Calculated properties

Task: estimate the Stillinger-Weber (force field) result for Zn2SeTe (space group No. 156).
Answer: G_H 32.72 GPa, E_VRH 86.14 GPa, elastic stiffness coefficient c11 132.3 GPa, elastic stiffness coefficient c12 63.27 GPa, elastic stiffness coefficient c13 49.14 GPa and elastic stiffness coefficient c33 118.8 GPa

Task: estimate the PBEsol result for ScGaO3 (space group R3c).
Answer: heat of formation -2.76 eV/atom

Q: What does r2SCAN give for a neutral selenium antisite on the tin site (Se(Sn)) (next to 5 S and 1 Se) in Zr2Sn2S5Se3 (space group No. 8) (calculated in a cell of 24 atoms)?
A: The calculated widest band gap in the vicinity of the Fermi level is 0.251 eV and the calculated occupied-unoccupied gap is 0.251 eV.

Task: estimate the PBE+D3 result for a substitutional sulfur impurity at the selenium site (S(Se)) (site 3 of 3) in InGa3TeSe3 (space group No. 156) (1 in every 12 substituted).
Answer: calculated widest band gap in the vicinity of the Fermi level 0.239 eV and calculated occupied-unoccupied gap 0.239 eV

Task: estimate the PBE result for a substitutional titanium impurity at the tantalum site (Ti(Ta)) in TaMoN2 (space group No. 187) (1 in every 9 substituted).
Answer: near-Fermi-level density of states (DOS, window half-width ≈ 0.4 eV) 0.402 states/eV per atom

Q: What does r2SCAN give for a neutral arsenic interstitial (As(i)) in CdAs2 (space group No. 98) (calculated in a cell of 24 atoms)?
A: The largest displacement of a host atom is 0.929 Å.

Q: What does PBE give for the (100) surface of LaCu2Ge2 (space group I4/mmm) (6.4 Å film)?
A: The average nearest-neighbor distance is 2.589 Å, the height difference between the highest and lowest nuclei in the film is 4.576 Å and the separation of the closest pair of atoms is 2.428 Å.

Q: What does MACE-MPA-0 (machine-learned potential) give for CdZn3S3Se (space group R3m)?
A: The heat of formation is -0.74 eV/atom.

Q: What does PBEsol give for a neutral scandium vacancy (V(Sc)) (site 2 of 3) in Sc5Al2N7 (space group No. 12) (calculated in a cell of 42 atoms)?
A: The average outward relaxation of the first-neighbor shell around the defect is 0.113 Å and the largest displacement of a host atom is 0.165 Å.

Q: What does PBE give for ilmenite-type LiTaO3(0001) (19.3 Å thick film)?
A: The electron affinity (EA) is 2.21 eV.

Task: estimate the PBEsol result for a neutral Al vacancy (site 2 of 5) in GaAl7N8 (space group Pmm2) (32-atom cell, from the pure elements).
Answer: formation energy E_f 9.42 eV

Q: What does LDA give for a neutral indium vacancy (V(In)) (site 3 of 3) in In3AlO6 (space group No. 146) (calculated in a cell of 40 atoms)?
A: The net spin magnetisation per cell is 2.999 μB and the maximum local spin moment is 0.296 μB.

Task: estimate the rev-vdW-DF2 result for a neutral molybdenum antisite on the sulfur site (Mo(S)) in MoSSe (space group No. 187) (calculated in a cell of 24 atoms).
Answer: average outward relaxation of the first-neighbor shell around the defect -0.056 Å and largest displacement of a host atom 0.077 Å

Q: What does LDA give for a neutral O vacancy (site 1 of 4) in Mg4CdCuO6 (space group P2/m) (24-atom cell) (remark: doubtful: the moment doesn't fit the electron count, so bands are partly filled on this k-mesh)?
A: The net spin magnetisation per cell is 0.872 μB and the maximum local spin moment is 0.383 μB.

Task: estimate the LDA result for a substitutional phosphorus impurity at the selenium site (P(Se)) (site 1 of 2) in W3MoS4Se4 (space group No. 187) (doped with 25% phosphorus) (remark: doubtful).
Answer: net spin magnetisation per cell 0.269 μB and maximum local spin moment 0.067 μB

Q: What does revPBE give for a film with its surfaces parallel to the (111) planes of CoSi2 (thickness ~12 Å, Ti replacing the outermost Si atoms) (remark: doubtful)?
A: The near-Fermi-level density of states (DOS, window half-width ≈ 0.2 eV) is 0.772 states/eV per atom.

Q: What does WC give for Hf2CN (space group No. 123) (remark: doubtful: it includes the strain energy of another functional's geometry)?
A: The excess enthalpy over a mechanical mixture of Fm-3m HfN and Fm-3m HfC is -63.19 meV/atom.

Task: estimate the PBE0 result for a substitutional aluminum impurity at the zinc site (Al(Zn)) in ZnSiO3 (space group No. 44) (doped with 25% aluminum).
Answer: calculated widest band gap in the vicinity of the Fermi level 3.169 eV and calculated occupied-unoccupied gap 0.000 eV

Task: estimate the PET-OMat-S (machine-learned potential) result for ZnCd3Se4 (space group No. 215).
Answer: highest Γ-point phonon frequency of the simulation cell 178.5 1/cm

Q: What does LDA give for TiWC (space group No. 156)?
A: The near-Fermi-level density of states (DOS, window half-width ≈ 0.2 eV) is 0.396 states/eV per atom and the average v_F is 2.158 10⁵ m/s.

Task: estimate the PBE+D3(BJ) result for a sheet of WMoSSe3 (space group Pmn21) (2 layers) (remark: doubtful).
Answer: electron band mass 0.56 m0

Q: What does WC give for a neutral As vacancy in NiAs2O4 (space group P42/mbc) (28-atom cell)?
A: The calculated occupied-unoccupied gap is 0.046 eV.

Experimentally, InSe (phase not stated) has a formation enthalpy of -28 kcal/mol, or -0.607 eV/atom (298 K).
Q: What does r2SCAN give for InSe (space group No. 58) (remark: doubtful: it includes the strain energy of another functional's geometry)?
A: The heat of formation is -0.63 eV/atom.

Task: estimate the PBEsol result for a substitutional phosphorus impurity at the nitrogen site (P(N)) in Ti2MoCN2 (space group No. 187) (1 in every 8 substituted).
Answer: a-axis length 2.924 Å, c-axis length 8.397 Å, average distance from the impurity site to the 6 nearest atoms 2.316 Å and relative change in mean atomic volume 4.571 %

Q: What does rev-vdW-DF2 give for YRu2Si2 (space group I4/mmm)?
A: The near-Fermi-level density of states (DOS, window half-width ≈ 0.4 eV) is 0.495 states/eV per atom.

Task: estimate the PBEsol result for a neutral magnesium vacancy (V(Mg)) (site 1 of 2) in Mg2GeSiN4 (space group No. 7) (calculated in a cell of 32 atoms).
Answer: average outward relaxation of the first-neighbor shell around the defect 0.172 Å and largest displacement of a host atom 0.253 Å

Q: What does HSE06@PBE give for the (100) surface of Ga4AlPAs4 (space group Imm2) (6.0 Å film)?
A: The calculated band gap is 0.92 eV.

Task: estimate the HSE06+D3(BJ) result for a 2D sheet of Al2SeS (space group No. 160) (2 layers thick).
Answer: calculated smallest direct gap 3.332 eV

Q: What does PBEsol give for NaLi3Cr2O8 (space group No. 12)?
A: The direction-averaged hole mass m_h (harmonic mean) is 2.470 m0 and the excess enthalpy over a mechanical mixture of Cmcm Na2CrO4 and Cmcm Li2CrO4 is 2.413 meV/atom.

As measured, TiPt8 (I4/mmm) has a = 8.312, c = 3.897 Å (diffraction).
Q: What does PBEsol give for TiPt8 (space group No. 139)?
A: The a-axis length is 8.296 Å and the c-axis length is 3.892 Å.

Task: estimate the AM05 result for a neutral Na vacancy in NaBH4 (space group P42/nmc) (24-atom cell).
Answer: net spin magnetisation per cell 1 μB and maximum local spin moment 0.188 μB

Task: estimate the LDA result for the (100) surface of TiSe (space group Pnma) (16.0 Å film) (remark: doubtful: it includes the strain energy of another functional's geometry).
Answer: surface energy 2.00 J/m^2